First-principles data

Sb (space group Pm-3m)
functional: PET-MAD-S 1.6 (machine-learned potential)
volume: 29.3 Å³ per atom
measured: volume 31.55 Å³/atom (diffraction)

PbSiC2 (space group P3m1), biaxial ε_∥ = -1%, (0001) plane
functional: GW (G₀W₀@PBEsol)
calculated smallest direct gap: 1.112 eV

AlBN2 (space group P3m1), -2.4% biaxial strain in the (0001) plane
functional: PBE
calculated band gap: 3.77 eV

Ba2PbSnO6 (space group P4/mmm)
functional: PBE
lowest optical phonon at the zone centre (negative if imaginary): 71.69 cm⁻¹

LaFePtGe2 (space group I-4m2)
functional: PBE
formation energy: -0.67 eV per atom

ordered TiS1.5Se0.5, nanosheet, uniaxial ε = +2% along the shortest lattice translation
functional: revPBE
electron affinity: 5.72 eV

NbMoS4 (space group P-6m2), biaxial ε_∥ = +3%, (0001) plane
functional: PBE
density of states within about 0.2 eV of the Fermi level: 0.464 states/eV per atom

NbW3Se8 (space group Pmm2)
functional: rev-vdW-DF2
remark: doubtful: it includes the strain energy of another functional's geometry
formation energy: -0.60 eV per atom